First-principles data

Compound & Space group & Case & expt. & Theory & Remark & Result \\
\hline
Al$_{2}$Cu$_{3}$ & I4/mmm, No. 139 & keeping the Pd$_{3}$Al$_{2}$ lattice & - & r2SCAN & - & average nearest-neighbor distance ⟨d$_{NN}$⟩ 2.631 Å; average Cu-site bond length (14 nearest neighbors) 2.818 Å \\
Nb$_{2}$CSi & Pmm2, No. 25 & - & - & HSE12+SOC & - & calculated bandgap 0.0 eV \\
Cd$_{5}$PbSe$_{6}$ & R3, No. 146 & - & - & LDA & without LO-TO splitting & highest Γ-point phonon frequency 199 cm⁻¹ \\
Na2LiSbSe4 & I-4 & on the lattice of Na2LiPSe4 & - & MS2 & - & calculated E$_{g}$^dir 1.723 eV \\
ordered Mg$_{0.5}$Zn$_{0.5}$La$_{2}$N$_{2}$ & Cmmm, No. 65 & - & - & PET-OMAD-S (machine-learned potential) & - & K$_{0}$ 99 GPa \\
NaCsS & P$\bar{6}$m2, No. 187 & - & - & PBEsol & - & formation energy per atom -1.0 eV/atom \\
ordered In$_{0.5}$Ga$_{0.5}$BAs$_{2}$ & Amm2, No. 38 & - & - & HISS & - & V/N 19 A^3/atom \\
Hg$_{3}$La$_{2}$Ca & P4/mmm, No. 123 & - & - & HSE06 & - & calculated bandgap 0.0 eV \\
w-BN & - & [1$\bar{1}$00], [11$\bar{2}$0] shear strain component = +2.25% & BN (hexagonal (layered), P63/mmc): smallest direct gap = 6.42 eV (film, 300 K, photocurrent excitation spectroscopy) & HSE06 & - & calculated E$_{g}$^dir 9.816 eV; E$_{strain}$ 3.951 meV per atom; shear component of the stress tensor 9.645 GPa \\
MoMgSe$_{4}$ & P2/c, No. 13 & - & - & r2SCAN & - & V/N 24 A^3/atom \\
HfSiO4 & I41/amd & - & thermal conductivity = 13.3 W/(m K) (polycrystal, 97.6% dense, 303 K, laser flash and hot disk), thermal conductivity = 11 W/(m K) (polycrystal, 295 K) & r2SCAN & - & average lattice thermal conductivity at room temperature 20.18 W/(m K); in-plane (⊥ c) lattice thermal conductivity at room temperature 19.54 W/(m K); c-axis κ$_{lat}$ at room temperature 21.45 W/(m K); mean phonon thermal conductivity κ$_{ph}$ at room temperature, excluding phonon-isotope scattering 20.32 W/(m K) \\
Zr6MoW3 & Amm2 & - & - & PET-MAD-S 1.6 (machine-learned potential) & without LO-TO splitting & highest Γ-point phonon frequency 192 cm⁻¹ \\
PtPdSe4 & P-1 & - & - & rev-vdW-DF2 & - & density of states within about 0.4 eV of the Fermi energy 0.357 states/eV per atom \\
RuTiGe & P6$_{3}$/mmc, No. 194 & - & - & r2SCAN & - & calculated bandgap 0.0 eV \\
ordered Ga$_{0.25}$Al$_{0.75}$N & P$\bar{4}$3m, No. 215 & ε$_{biax}$ = -0.75% in the (001) plane & - & r2SCAN & - & V/N 11 A^3/atom \\
PdLa$_{3}$Ba & Pm$\bar{3}$m, No. 221 & - & - & r2SCAN & - & density of states within about 0.2 eV of the Fermi energy 2.253 states/eV per atom \\